{"compound": "PtZrSn2S4Se4", "system": "2D sheet", "method": "r2SCAN", "ionization potential (IP) [eV]": 6.28}
{"compound": "MgHf2N3I", "space_group": "P4/mmm", "system": "(110) surface, 6.7 Å film", "method": "PBE", "surface energy [J/m2]": 0.60}
{"compound": "ordered Al0.25Ga0.75P0.75As0.25", "space_group": "Cm, monoclinic", "method": "LDA", "average volume per atom [A^3/atom]": 20.6}
{"compound": "ordered Hf0.5Zr0.5C (11-20) surface", "space_group": "R-3m, rhombohedral", "system": "thickness t = 9.9 Å", "method": "PBE", "vacuum work function [eV]": 3.38}
{"compound": "Ti4C3N", "space_group": "R-3m, rhombohedral", "system": "point defect V_N[0], relative to the pure elements, supercell of 32 atoms", "method": "PET-OMat-S (machine-learned potential)", "energy of formation [eV]": 2.83}
{"compound": "ordered MoS0.75Te1.25", "space_group": "Pm, monoclinic", "method": "GW (G0W0 from PBE)", "calculated energy gap [eV]": 0.87}
{"compound": "ordered In0.5Ga0.5P0.25As0.75 (010) surface", "space_group": "Cm, monoclinic", "system": "thickness t = 6.2 Å", "method": "PBEsol", "ionization potential (IP) [eV]": 5.06}
{"compound": "ordered AlP0.75As0.25", "space_group": "Amm2, orthorhombic", "system": "point defect Al_As[0], relative to the pure elements, supercell of 32 atoms", "method": "PBEsol", "remark": "doubtful: it includes the strain energy of another functional's geometry", "energy of formation [eV]": 3.82}
{"compound": "ordered Ge0.5Si0.5P", "system": "2D sheet", "method": "PBE+D3", "conduction band minimum below the vacuum level [eV]": 4.12}
{"compound": "chromium dioxide", "system": "film with its surfaces parallel to the (001) planes, thickness ~7 Å, Se replacing the outermost O atoms", "method": "r2SCAN", "net spin moment [μ_B/atom]": 0.76}
{"compound": "Hg2P3Cl (001) surface", "space_group": "C2/c, monoclinic", "system": "thickness t = 7.5 Å", "method": "PBE+D3", "remark": "doubtful: it includes the strain energy of another functional's geometry", "surface energy [J/m2]": 0.85}
{"compound": "Sn2SSe3", "system": "sheet", "method": "r2SCAN", "unit cell dimension a [Å]": 3.796, "cell length b [Å]": 6.568, "average nearest-neighbor distance [Å]": 2.653, "thickness between the outermost atoms [Å]": 3.181, "mean separation ⟨d⟩ between tin and its 6 closest neighbors [Å]": 2.682}
{"compound": "WMoSi4", "space_group": "C2/m", "system": "(100) surface, 15.6 Å film", "method": "PBE", "calculated energy gap [eV]": 0.00}
{"compound": "MoRe3S4Te4", "space_group": "R3m", "system": "Cl substituting for S (next to 3 Re), 1 in 8", "method": "PBE", "DOS near EF (about ±0.4 eV) [states/eV per atom]": 0.209}
{"compound": "B2 RuZr", "space_group": "Pm-3m", "expt.": "volume = 17.21 Å³/atom (diffraction)", "method": "SevenNet-l3i5 (machine-learned potential)", "average volume per atom [A^3/atom]": 17.7}
{"compound": "Sn2SeTe", "space_group": "R-3m", "system": "(11-20) surface, 4.3 Å film", "method": "HSE06", "ionization potential (IP) [eV]": 5.09}